DFT results

Crystal & Symmetry & System & Theory & Result & experiment \\
\hline
TiZrC2 & P4/mmm, no. 123 & - & DFT (LDA) & volume 11 Å³ per atom & - \\
SnPb3Se4 & P4/mmm, no. 123 & - & MS-B86bl & volume 29 Å³ per atom & - \\
CaO2 & C2/c, no. 15 & -4.5% biaxial strain in the (001) plane & PET-OMat-S (machine-learned potential) & volume 12 Å³ per atom & - \\
TaAl5 & Amm2 & - & DFT (LDA) & volume 16 Å³ per atom & - \\
ZnPdLaGe2 & I-4m2, no. 119 & - & AM05 & density of states within about 0.2 eV of the Fermi level 0.246 states/eV per atom & - \\
InCl3 & C2/m & - & rVV10 & volume 27 Å³ per atom & - \\
NaAlSe2 & C2 & +2.4% uniaxial strain along [010], other dimensions held & DFT-PBEsol & energy relative to the unstrained cell 1.276 meV/atom; uniaxial stress, positive in tension 0.454 GPa & - \\
ZnLiN & F-43m, no. 216 & - & DFT-HSE06 & calculated band gap 1.9 eV & band gap = 1.91 eV (at an unstated temperature) \\
RbKZn2Sb2 & P-3m1 & - & PBE0 & calculated smallest direct gap 1.903 eV & - \\
MgGeN2 & R-3m, no. 166 & - & DFT-PBEsol & calculated band gap 2.4 eV & MgGeN2 (Pna21): band gap = 4.28 eV (film, optical transmittance) \\
Ga6AuLa & P4/mmm, no. 123 & - & PET-OMAD-S (machine-learned potential) & elastic constant C44 32.58 GPa; Poisson's ratio (Hill average) 0.401; longitudinal speed of sound in a polycrystal 3.406 km/s; transverse speed of sound in a polycrystal 1.387 km/s; elastic Debye temperature 174.1 K & - \\
Al3GaSe2S2 & Pm & - & rVV10 & bulk modulus 33 GPa & - \\